- RhCu2Ga in P4/mmm, No. 123, +3% uniaxial strain along [110]: r2SCAN meta-GGA calculated band gap Eg 0.00 eV
- Mo2CoB2 in Immm, No. 71, +1% biaxial strain in the (001) plane: HSE06 hybrid DFT calculated band gap Eg 0.00 eV
- Be3Cd3Se2Te4 in P3m1, No. 156: DD-RSH-CAM calculated band gap Eg 1.41 eV
- InGa5P3As3 in P3m1, No. 156: HSE06 hybrid DFT calculated band gap Eg 1.12 eV
- ordered ZnS0.2Se0.8 in I4/mmm, No. 139: r2SCAN meta-GGA calculated band gap Eg 0.00 eV [measured: ZnS0.2Se0.8 (P63mc): band gap = 2.84 eV (nanostructure, UV-vis absorption edge)]
- MgLa2SiO6 in R-3, No. 148, on the lattice of MgY2SiO6: r2SCAN50+SOC calculated band gap Eg 8.61 eV
- MgZn2AsClI2 in Pm, No. 6: r2SCAN meta-GGA calculated band gap Eg 2.22 eV
- Li2SiSSe2 in Imm2, No. 44: HSE06 hybrid DFT calculated band gap Eg 1.42 eV
- CsKAuBi in Ama2, No. 40: r2SCAN meta-GGA calculated band gap Eg 1.20 eV
- Sr3PbSe4 in P4/mmm, No. 123, +1% biaxial strain in the (001) plane: vdW-DF2 calculated band gap Eg 1.49 eV
- CdS in Pmmn: HISS calculated band gap Eg 2.66 eV [measured: CdS (P63mc): band gap = 2.4 eV (295 K)]
- HfAuGa in F-43m, +3% biaxial strain in the (001) plane, other dimensions held: WC calculated band gap Eg 0.41 eV
- BaHfAs2 in R-3m, No. 166: HSE06 hybrid DFT calculated band gap Eg 0.00 eV
- SiC in I2_12_12_1, No. 24, +1% biaxial strain in the (001) plane: GGA-PBEsol calculated band gap Eg 0.00 eV [measured: unstrained SiC (α, P63mc): band gap = 2.99 eV (300 K, indirect)]
- Al2CrN3 in C2/m, No. 12: HSE06 hybrid DFT calculated band gap Eg 2.64 eV
- CdZn4Se4Te in Cm, No. 8: HISS calculated band gap Eg 2.32 eV